Calculated properties

Q: What does r²SCAN give for CrRh (space group Pmma)?
A: The lattice parameter a is 4.150 Å, the unit cell dimension b is 2.641 Å, the lattice constant c is 4.585 Å, the D_calc is 10.24 g cm⁻³, the nearest-neighbor distance averaged over all atoms is 2.548 Å and the smallest first-neighbour distance of rhodium is 2.556 Å.

Q: What does r²SCAN give for trigonal ZrTiVN3 (space group P3m1, #156) (-3% equibiaxial strain in (11-20))?
A: The lattice parameter a is 3.020 Å, the lattice constant c is 7.196 Å, the D_calc is 6.601 g cm⁻³, the nearest-neighbor distance averaged over all atoms is 2.070 Å, the smallest first-neighbour distance of zirconium is 2.173 Å and the distance from zirconium to the furthest atom in its first coordination sphere is 2.243 Å.

Task: estimate the r²SCAN result for rhombohedral Fe6IrGa (space group R-3m, #166).
Answer: lattice parameter a 4.128 Å, lattice constant c 20.34 Å, D_calc 9.908 g cm⁻³ and nearest-neighbor distance averaged over all atoms 2.516 Å

Q: What does r²SCAN give for tetragonal La5CoSn (space group P4/mmm, #123)?
A: The lattice parameter a is 5.002 Å, the lattice constant c is 8.263 Å, the D_calc is 7.005 g cm⁻³, the nearest-neighbor distance averaged over all atoms is 3.135 Å, the smallest first-neighbour distance of cobalt is 2.974 Å and the distance from cobalt to the furthest atom in its first coordination sphere is 2.974 Å.

Q: What does r²SCAN give for rhombohedral Rh2Pd3 (space group R-3m, #166) (at p = 6 GPa)?
A: The lattice parameter a is 2.717 Å, the lattice constant c is 33.12 Å, the D_calc is 12.36 g cm⁻³, the nearest-neighbor distance averaged over all atoms is 2.673 Å, the smallest first-neighbour distance of rhodium is 2.615 Å and the distance from rhodium to the furthest atom in its first coordination sphere is 2.717 Å.

Q: What does HSE06 give for monoclinic CuAgZnSiSe2Te2 (space group C2, #5)?
A: The lattice parameter a is 8.162 Å, the unit cell dimension b is 11.97 Å, the lattice constant c is 5.818 Å, the D_calc is 5.496 g cm⁻³, the nearest-neighbor distance averaged over all atoms is 2.454 Å and the cell angle beta (conventional cell) is 133.9 deg.

Q: What does HSE06+D3 give for monoclinic C4Br2F6Te (space group C2/c, #15) (at p = 3 GPa)?
A: The lattice parameter a is 9.062 Å, the unit cell dimension b is 10.29 Å, the lattice constant c is 9.007 Å, the D_calc is 3.675 g cm⁻³, the nearest-neighbor distance averaged over all atoms is 1.580 Å and the smallest first-neighbour distance of fluorine is 1.305 Å.

Q: What does r²SCAN give for rhombohedral IrIn6O12 (space group R-3, #148) (+1% [0001] uniaxial strain)?
A: The lattice parameter a is 9.480 Å, the lattice constant c is 9.065 Å, the D_calc is 7.578 g cm⁻³, the nearest-neighbor distance averaged over all atoms is 2.029 Å, the smallest first-neighbour distance of indium is 2.076 Å and the distance from indium to the furthest atom in its first coordination sphere is 2.286 Å.

Task: estimate the r2SCAN+D3(BJ) result for trigonal Ti2Pt3S3Se7 (space group P3m1, #156) (at p = 1 GPa).
Answer: lattice parameter a 3.603 Å, lattice constant c 27.08 Å, D_calc 7.256 g cm⁻³, nearest-neighbor distance averaged over all atoms 2.478 Å, smallest first-neighbour distance of titanium 2.449 Å and distance from titanium to the furthest atom in its first coordination sphere 2.576 Å

Task: estimate the r²SCAN result for monoclinic BiNbO4 (space group C2/c, #15).
Answer: lattice parameter a 7.180 Å, unit cell dimension b 11.27 Å, lattice constant c 5.115 Å, D_calc 7.678 g cm⁻³, nearest-neighbor distance averaged over all atoms 1.975 Å and cell angle beta (conventional cell) 130.1 deg
Experimentally, BiNbO4 (phase not stated) has a density of 7.297 g/cm³ (from XRD lattice parameters).

Q: What does HSE06 give for cubic Mg2Ge (+1% equibiaxial strain in (111))?
A: The lattice parameter a is 6.414 Å, the D_calc is 3.052 g cm⁻³, the nearest-neighbor distance averaged over all atoms is 2.755 Å, the smallest first-neighbour distance of germanium is 2.755 Å, the distance from germanium to the furthest atom in its first coordination sphere is 2.785 Å and the strain perpendicular to the (111) plane is -0.423 %.
When unstrained Mg2Ge (Fm-3m) is measured, a = 6.385 Å and the density is 3.086 g/cm³.

Task: estimate the r²SCAN result for orthorhombic ordered Zr0.25Ti1.75N (space group Amm2, #38) (+2.4% [100] uniaxial strain).
Answer: lattice parameter a 6.276 Å, unit cell dimension b 6.966 Å, lattice constant c 7.132 Å, D_calc 5.137 g cm⁻³, nearest-neighbor distance averaged over all atoms 2.081 Å and smallest first-neighbour distance of nitrogen 2.031 Å

Task: estimate the HSE06 result for K4Na2SbBi (space group P-6m2) (-1.2% uniaxial strain along [1-100]).
Answer: lattice parameter a 5.628 Å, lattice constant c 11.15 Å, D_calc 2.873 g cm⁻³, nearest-neighbor distance averaged over all atoms 3.446 Å, smallest first-neighbour distance of sodium 3.232 Å and distance from sodium to the furthest atom in its first coordination sphere 3.277 Å

Task: estimate the r²SCAN result for monoclinic ordered BeHg0.5Zn0.5Te0.5Se1.5 (space group Cm, #8) (-1.6% equibiaxial strain in (001)).
Answer: lattice parameter a 27.19 Å, unit cell dimension b 3.914 Å, lattice constant c 6.951 Å, D_calc 5.989 g cm⁻³, nearest-neighbor distance averaged over all atoms 2.367 Å and smallest first-neighbour distance of beryllium 2.224 Å

Task: estimate the PBEsol result for monoclinic In2Se (space group C2/m, #12) (-2.4% equibiaxial strain in (100)).
Answer: lattice parameter a 12.09 Å, unit cell dimension b 4.243 Å, lattice constant c 7.770 Å, D_calc 6.542 g cm⁻³, nearest-neighbor distance averaged over all atoms 2.808 Å and smallest first-neighbour distance of selenium 2.767 Å
Experiment gives unstrained In2Se (phase not stated) a density of 6.17 g/cm³.

Q: What does HSE06 give for orthorhombic ordered Ba0.5Sr0.5Al2S4 (space group C222, #21) (+2% equibiaxial strain in (100))?
A: The lattice parameter a is 5.890 Å, the unit cell dimension b is 10.99 Å, the lattice constant c is 11.07 Å, the D_calc is 2.731 g cm⁻³, the nearest-neighbor distance averaged over all atoms is 2.395 Å and the smallest first-neighbour distance of strontium is 3.189 Å.